First-principles data

At the r2SCAN level, the (10-10) facet of UHg2 (space group P6/mmm) (t_film = 8.8 Å) shows a work function of 4.31 eV.

At the PET-OMat-S (machine-learned potential) level, Hf (space group Im-3m) shows a volume of 22.2 Å³/atom. When Hf (P63/mmc) is measured, the volume is 22.35 Å³/atom (diffraction).

According to LDA, a Sb_Au center in A15 V3Au (space group Pm-3n) (Sb doping level: 25%) has a density of states within about 0.4 eV of the Fermi level of 1.226 states/eV per atom.

At the LDA level, Ca2Cu4ZnGe3 (space group P-4m2) shows a density of states within about 0.4 eV of the Fermi level of 0.406 states/eV per atom.

At the PBEsol level, Pd8Au2Te (space group C2/m) shows a density of states within about 0.4 eV of the Fermi level of 0.910 states/eV per atom.

According to HSE06, BaO8Cl2 (space group Fddd) has a calculated widest gap near the Fermi level of 8.005 eV and a calculated gap between filled and empty levels of 8.005 eV.

According to HSE06, a neutral S_i center in Zn7S5SeTe (space group R3m) (supercell size: 42 atoms) has a calculated widest gap near the Fermi level of 2.051 eV and a calculated gap between filled and empty levels of 2.051 eV.

According to r2SCAN, a C_N center (site 2 of 2) in Mg3HfTi2N6 (space group C2/m) (sublattice concentration 1/18) has a lattice constant a of 5.332 Å, a lattice constant b of 9.232 Å, a lattice constant c of 5.344 Å, a mean distance from the doped site to its 6 nearest neighbours of 2.184 Å and a change in volume per atom of 0.748 %.

According to MS1, the (010) facet of orthorhombic Ti3Sn (t_film = 15.6 Å) has a density of states within about 0.2 eV of the Fermi level of 1.119 states/eV per atom.

According to r2SCAN, a Si_O center (site 3 of 4) in Sr2GeO4 (space group P21/c) (sublattice concentration 1/16) has a calculated widest gap near the Fermi level of 1.621 eV and a calculated gap between filled and empty levels of 1.621 eV.

According to MACE-MPA-0 (machine-learned potential), a Ge_Zn center in Ba2ZnO3 (space group C2/c) (sublattice concentration 1/4) has a substitution energy of 0.59 eV.

At the PBEsol level, the (010) facet of Ga2O3 (space group Pbcn) (t_film = 10.0 Å) shows a surface energy of 1.61 J/m2.

According to PBEsol, the (110) surface of CaYPt2 (space group Fm-3m) (12.1 Å film) has a work function of 3.10 eV.

According to WC, the (110) surface of RhCoAl2 (space group Fm-3m) (8.2 Å film) has a calculated band gap of 0.00 eV.

At the r2SCAN level, a neutral Sn vacancy (site 2 of 2) in CaSn4Se5 (space group Immm) (30-atom cell) shows a calculated widest gap near the Fermi level of 0.531 eV and a calculated gap between filled and empty levels of 0.000 eV.

According to PET-OMAD-S (machine-learned potential), MoPd2Si3 (space group Pmc21) has a shear modulus (Hill average) of 90.35 GPa, a Young's modulus (Hill average) of 233.0 GPa, a Poisson's ratio (Hill average) of 0.289, a longitudinal speed of sound in a polycrystal of 6.342 km/s, a transverse speed of sound in a polycrystal of 3.452 km/s and an elastic Debye temperature of 471.8 K.